Compound	Symmetry	Case	Method	Remark	Result	expt.
Hf2VTiO8	Pmm2, no. 25	-	r2SCAN	-	magnetic moment 0.08 Bohr magnetons per atom	-
Mg4GeSiO8	P3m1, no. 156	+1.6% strain along [0001], no Poisson relaxation	PBEsol	-	hole conductivity effective mass (directional harmonic mean) 3.781 m₀; E_strain 2.581 meV/atom; uniaxial tensile stress (negative in compression) 5.194 GPa	-
sulvanite Cu3NbS4	P-43m	-	PBEsol	-	atomic volume 19.8 Å^3/atom	volume 20.80 Å³/atom (294 K, diffraction)
Na2SO4-V	-	-	r2SCAN	doubtful	hole conductivity effective mass (directional harmonic mean) 4.180 m₀	-
CoAl7	P2/m, no. 10	-	PBEsol	-	cell parameter a 4.719 Å; length of lattice vector b 2.807 Å; unit-cell edge length c 8.954 Å; ρ_calc 3.470 g/cc; mean NN distance 2.649 Å; lattice parameter β (conventional cell) 90.28 degrees	-
CdInAlO4	R3m, no. 160	-	revPBE+D3(BJ)	-	hole conductivity effective mass (directional harmonic mean) 2.895 m₀	-
H2NiO2	P-3m1, no. 164	P = 0.5 GPa	rSCAN	-	theoretical electronic band gap 2.48 eV	H2NiO2 (P-3m1) at ambient pressure: band gap 3.5 eV (powder, UV-Vis diffuse reflectance edge)
HfTa3N4	R-3m, no. 166	-	revTPSS	-	theoretical electronic band gap 0.00 eV	-
Ga7AlP3As5	Pm, no. 6	(001) biaxial strain, ε = +2%	PBEsol	-	electron effective mass 0.06 m₀	-
CdMgSe2	P3m1	-	PBEsol	without LO-TO splitting	top zone-centre optical mode 269 1/cm	-
HfSnCl8	P2	-	PBE+D3(BJ)	-	cell parameter a 6.186 Å; length of lattice vector b 7.342 Å; unit-cell edge length c 6.321 Å; ρ_calc 3.538 g/cc; mean NN distance 2.393 Å; lattice parameter β (conventional cell) 108.3 degrees	-
MoSnSSe3	-	sheet	PBE	doubtful	work function Φ 5.21 eV	-
RuVO4	Cmmm, no. 65	(001) biaxial strain, ε = -0.5%	SevenNet-0 (machine-learned potential)	doubtful: it relaxed to a cell whose proportions differ from the given one's by over 8%	atomic volume 10.5 Å^3/atom	-
1T-PdTe2	-	P = 1.5 GPa	PBE	doubtful	mean magnitude of the group velocity on the Fermi surface 6.103 10⁵ m/s	-
Sn8S3Se3Te2	Pm, no. 6	+3% [100] uniaxial strain	optB88-vdW	-	E_strain 1.301 meV/atom; uniaxial tensile stress (negative in compression) 0.450 GPa	-
Sn2Ge2STe3	Cm, no. 8	-	LDA	-	electron effective mass 0.35 m₀	-
In2Ga2P3As	R3m, no. 160	+1.5% [0001] uniaxial strain	PBEsol	-	atomic volume 23.5 Å^3/atom	-
GaB4P5	Cm, no. 8	-	LAK	doubtful	hole conductivity effective mass (directional harmonic mean) 0.314 m₀	-
Sr2ZrRuO6	I4/m, no. 87	(001) biaxial strain, ε = -2%	LDA	-	average DOS within approximately ±0.2 eV of the Fermi level 0.319 states/eV per atom; spin polarization near the Fermi level -62.48 %; largest single-site spin moment (m_max) 1.376 Bohr magnetons	-
Zr5CN4	R-3m, no. 166	-	PET-OMAD-S (machine-learned potential)	-	second-order elastic constant C44 171.6 GPa; ν (Hill average) 0.251; polycrystalline longitudinal sound velocity 7.584 km s⁻¹; polycrystalline transverse sound velocity 4.376 km s⁻¹; Debye temperature derived from elastic moduli 632.2 K	-
MnFe3	P2/m	-	PBEsol	-	magnetic moment 1.84 Bohr magnetons per atom	-
rutile SnO2	P42/mnm	-	PBE	-	atomic volume 12.8 Å^3/atom	volume 11.92 Å³/atom (diffraction)
SnI2	-	ultrathin sheet	r2SCAN	-	valence band maximum below the vacuum level 5.96 eV	-
ordered Si0.5Sn0.5	I-4m2, no. 119	-	PET-MAD-S 1.6 (machine-learned potential)	-	atomic volume 21.8 Å^3/atom	-